Calculated properties

KSrCO₃F [No. 187] was studied in B3LYP, where its calculated lowest direct band-gap energy E_dir equals 6.198 eV. Measurements on it find an optical gap of 6.36 eV (single crystal, UV transmission cut-off wavelength). Within HSE06, Mg2PN3 [Cmc21] (-0.75% uniaxial strain along [001]) is found to have a calculated lowest direct band-gap energy E_dir of 5.839 eV, a median photon energy of the optical transitions of 11.05 eV, a ΔE vs. the undeformed cell of 0.178 meV/atom and a uniaxial stress (+ tensile, − compressive) of -1.234 GPa. Within HSE12s, Pb₃CdS₂Se₂ [No. 160] ((112̄0) biaxial strain, ε = -2.25%) is found to have a calculated lowest direct band-gap energy E_dir of 0.912 eV. Within HSE06, TeO3 [R-3c] is found to have a calculated lowest direct band-gap energy E_dir of 3.015 eV and a direction-averaged hole mass mh (harmonic mean) of 4.203 m₀. C₁₆H₈F₂N₂S₂ [No. 14] was studied in HSE06+D3(BJ), where its calculated lowest direct band-gap energy E_dir equals 0.933 eV and its direction-averaged hole mass mh (harmonic mean) equals 1.186 m₀. Within HISS, C₂H₄N₂NiS₄ [No. 14] is found to have a calculated lowest direct band-gap energy E_dir of 3.808 eV. Within HSE06, GaAl2P3 [P3m1] (+1.6% uniaxial strain along [0001], other dimensions held) is found to have a calculated lowest direct band-gap energy E_dir of 2.907 eV. Within rSCAN, Mo₃Se₄Te₂ [No. 156] (at p = 3 GPa) is found to have a calculated lowest direct band-gap energy E_dir of 0.801 eV. Within HSE06, BaAgAlF₆ [No. 149] (at p = 1.5 GPa) is found to have a calculated lowest direct band-gap energy E_dir of 5.135 eV and a median photon energy of the optical transitions of 16.67 eV. SnPb₅Se₅Te [No. 10] (at p = 3 GPa) was studied in HSE06 (remark: doubtful: the gap is so narrow that the bands may be crossed or inverted), where its calculated lowest direct band-gap energy E_dir equals 0.129 eV. Within GW (G₀W₀@HSE06), CuAu-type copper indium disulfide ((001) biaxial strain, ε = -1.6%) is found to have a calculated lowest direct band-gap energy E_dir of 1.050 eV and a median photon energy of the optical transitions of 5.707 eV. When unstrained CuInS2 (chalcopyrite, I-42d) is measured, the band gap is 1.5 eV. Ga5P2As3 [I-4m2] (on the lattice of In5P2As3) was studied in B3PW91 (remark: doubtful: the run may have ended in a false, metastable or unconverged electronic or spin state), where its calculated lowest direct band-gap energy E_dir equals 0.420 eV. Experiment gives unstrained GaAs0.6P0.4 (alloy, F-43m) a band gap of 1.91 eV (300 K).